Calculated properties

Co₄FeNb [F4̄3m], neutral niobium vacancy (VNb), 24-atom cell by N12 → density of states within about 0.4 eV of the Fermi energy 1.319 states/eV per atom, spin polarisation of the electronic states near the Fermi level -53.80 %, net spin magnetization integrated over the cell 29.77 Bohr magnetons, maximum local spin moment 2.665 Bohr magnetons
Ti₃B₄ [Immm], (010) slab, 8.1 Å film by DFT-r2SCAN → calculated band-gap energy 0.00 eV
Pt₃Ir₃Rh₂ [C222] by MACE-MPA-0 (machine-learned potential) → Voigt–Reuss–Hill shear modulus 140.4 GPa, modulus of elasticity (Hill average) 366.8 GPa, highest zone-center phonon frequency of the computed cell 214.9 cm^-1, energy of mixing ΔE_mix (reference states: RhPt₃ and RhIr₃, both in space group I4/mmm) 33.25 meV per atom, VRH Poisson's ratio 0.306, polycrystalline longitudinal sound velocity 5.097 km s⁻¹
AgCu₃P₄Se₄ [Pm] by PET-OMat-S (machine-learned potential) → formation energy from the elements -0.11 eV atom⁻¹
CoAuIn3 [P3m1], Pb substituting for In (9-fold site), 1 in 18 by DFT-r2SCAN → unit-cell edge length a 4.536 Å, lattice constant c 5.537 Å, mean distance between the dopant and its 9 nearest neighbours 2.914 Å, volume change per atom 1.000 %
Ga₃NiMg₂ [Cmcm], (010) slab, 8.5 Å film by HSE12 → work function 3.91 eV
PbF₃ [Fm3̄m] by DFT-HSE06 → unit-cell edge length a 9.013 Å, crystal density 4.793 g cm⁻³, average distance from each atom to its closest neighbor 2.117 Å, average distance from F to the nearest atom 2.072 Å
Cu₃Ag₇ [P4mm] by optPBE-vdW (remark: doubtful: it includes the strain energy of another functional's geometry) → formation energy from the elements 0.06 eV atom⁻¹
In₂PAs [Pmn2₁], (010) slab, 17.0 Å film by HISS (remark: doubtful: it includes the strain energy of another functional's geometry) → surface energy 0.64 J m⁻²
Mg3Sc4Rh [P4/mmm], (110) surface, 11.5 Å film by PET-OMat-S (machine-learned potential) → surface energy 1.01 J m⁻²
TiNiSi-type SnPdLa, zirconium on the lanthanum site (ZrLa), 1 in 8 by DFT-PBEsol → density of states within about 0.4 eV of the Fermi energy 0.679 states/eV per atom
V2Ru [I4/mmm], Fe substituting for Ru, 1 in 9 by DFT-HSE06 → density of states within about 0.4 eV of the Fermi energy 0.559 states/eV per atom
AlRhFeHf [F4̄3m], (110) slab, 6.5 Å film by DFT-PBEsol → magnetic moment per atom 0.23 μB/atom
WTiMo2Te8 [P-6m2], neutral W-on-Mo antisite, 48-atom cell by OFR2 → density of states within about 0.4 eV of the Fermi energy 0.269 states/eV per atom
AlNi₂Nb [P6₃/mmc], neutral nickel-on-niobium antisite defect (NiNb), 32-atom cell by BLYP → density of states within about 0.4 eV of the Fermi energy 0.656 states/eV per atom
BiLi₉Sb₂ [Immm] by DFT-r2SCAN → formation energy from the elements -0.70 eV atom⁻¹
AgZnPS4 [I-4] by DFT-HSE06 → calculated band-gap energy 3.59 eV [experiment: AgZnPS4 (Pna21): band gap = 2.76 eV (powder, optical gap)]
Ta6Mo5Co [Immm], (001) surface, 6.7 Å film by DFT-r2SCAN → work function 4.87 eV
Ti₅Zr₃N₈ [R3̄m] by optB88-vdW → density of states within about 0.4 eV of the Fermi energy 0.407 states/eV per atom
InRu₄Nb₃ [R3̄m], platinum on the ruthenium site (PtRu) (next to 1 In, 7 Nb and 6 Ru), 1 in 16 by DFT-PBEsol → density of states within about 0.4 eV of the Fermi energy 0.811 states/eV per atom
Cu₁₅Ni₄Rh [P4/mmm] by MACE-MPA-0 (machine-learned potential) → bulk elastic modulus 142 GPa
Co₂Ir₃Ru₂ [C2/m], (001) slab, 15.6 Å film by DFT-r2SCAN → work function 5.35 eV
Na4In3RhSe8 [R-3m] by DFT-HSE06 (remark: doubtful) → reciprocal of the direction-averaged inverse hole effective mass 0.932 m₀
NiHf₄Si [I422], neutral silicon vacancy (VSi), 24-atom cell by DFT-r2SCAN → density of states within about 0.4 eV of the Fermi energy 1.029 states/eV per atom
Pd₃Rh [Pm3̄m], neutral palladium-on-rhodium antisite defect (PdRh), 32-atom cell, Pd-rich by SCAN+rVV10 (remark: doubtful: it includes the strain energy of another functional's geometry) → formation energy E_f -0.02 eV
Cu2P [Fm-3m] by DFT (LDA) (remark: doubtful: it includes the strain energy of another functional's geometry) → formation energy from the elements -0.10 eV atom⁻¹
RhZrAs [P6̄2m], (101̄0) slab, 11.5 Å film by DFT-PBEsol → calculated band-gap energy 0.00 eV
PtTiTe₄ [P3̄m1], arsenic on the tellurium site (AsTe) (next to 3 Ti), 1 in 16 by DFT-r2SCAN (remark: doubtful) → density of states within about 0.4 eV of the Fermi energy 0.326 states/eV per atom
SrAuAg2 [R3m], (11-20) surface, 9.3 Å film by MS0 (remark: doubtful: it includes the strain energy of another functional's geometry) → surface energy 0.77 J m⁻²
AgScSrSSe₂ [Cmcm], (110) slab, 11.5 Å film by DFT (LDA) → calculated band-gap energy 1.29 eV
ZrAgScS₄ [Imma] by DFT-PBEsol → electron effective mass 0.20 m₀
barite-type TlO₄Cl, (010) slab, 8.6 Å film by HISS → calculated band-gap energy 6.57 eV